* trigonal Ba$_3$ScTi$_2$O$_9$ (space group P$\bar{3}$m1), neutral nitrogen at an interstitial site, simulation box of 30 atoms: PBEsol electronic density of states near the Fermi level (within about 0.4 eV) 0.018 states/eV per atom, total magnetization of the cell 1 μ_B, largest local magnetic moment (spin contribution) 0.334 μ_B
* Pb2SSe (space group Cm): HSE06 calculated largest spacing between adjacent energy levels near the Fermi level 0.883 eV, calculated energy separation between the highest filled and lowest empty states 0.883 eV [measured: PbS0.5Se0.5 (alloy, Fm-3m): band gap 0.33 eV (300 K)]
* hexagonal CaCu$_2$Ge (space group P6$_3$/mmc): PBEsol electronic density of states near the Fermi level (within about 0.4 eV) 0.364 states/eV per atom
* cubic Ba$_6$HfO$_8$ (space group Fm$\bar{3}$m), neutral interstitial barium, simulation box of 30 atoms: MS1 (remark: doubtful: the moment doesn't fit the electron count, so bands are partly filled on this k-mesh) total magnetization of the cell 1.893 μ_B, largest local magnetic moment (spin contribution) 0.134 μ_B
* rhombohedral Mn$_2$CrGeS$_6$ (space group R3): PBEsol+DMFT maximum long-time d-shell magnetic moment in the paramagnetic phase 2.911 μ_B, largest instantaneous d-electron local moment 3.193 μ_B
* Ca2La2Ag8Si7Ge (space group Imma), far pair: HISS electronic density of states near the Fermi level (within about 0.4 eV) 0.219 states/eV per atom
* tetragonal Ti$_2$Mo$_2$Ru (space group I4/mmm): r2SCAN electronic density of states near the Fermi level (within about 0.2 eV) 0.474 states/eV per atom
* Sc2GeSe4 (space group R3m), As substituting for Se (site 1 of 4), 1 in 16: LDA (remark: doubtful: it includes the strain energy of another functional's geometry) substitution energy 0.98 eV
* tetragonal La$_2$MnPt$_9$ (space group P4/mmm), neutral platinum vacancy defect (site 2 of 4), 24-atom simulation cell, with respect to the elemental phases: r2SCAN (remark: doubtful: it includes the strain energy of another functional's geometry) formation enthalpy 0.52 eV
* hexagonal Co$_3$Si (space group P6$_3$/mmc), rhenium incorporated on the silicon sublattice, 1 of 6 replaced: PBEsol substitution energy 1.30 eV
* HfNbN2 (space group Pbcm), (100) surface, 12.2 Å film: HISS+SOC calculated VBM–CBM gap 0.00 eV
* triclinic MnIr$_2$Ni$_6$ (space group P$\bar{1}$), (0 0 1) slab, 10.8 Å thick film: PBEsol (remark: not the ground state) calculated VBM–CBM gap 0.00 eV
* TiCu4 (space group I4/m), (100) surface, 11.6 Å film: r2SCAN average nearest-neighbor distance ⟨d$_{NN}$⟩ 2.504 angstrom, geometric slab thickness excluding atomic radii 10.68 angstrom, minimum nearest-neighbour distance 2.407 angstrom
* TaGaOCl4 (space group C2, monoclinic), sheet, 3-layer stack: r2SCAN ionisation energy 7.16 eV
* Sc4InAlN6 (space group P3m1), C substituting for N (site 1 of 6), 1 in 24: HSE06 (remark: doubtful: it includes the strain energy of another functional's geometry) substitution energy 4.51 eV
* rhombohedral PbSnO$_3$ (space group R$\bar{3}$c), (11$\bar{2}$0) slab, 8.7 Å thick film: r2SCAN ionisation energy 5.80 eV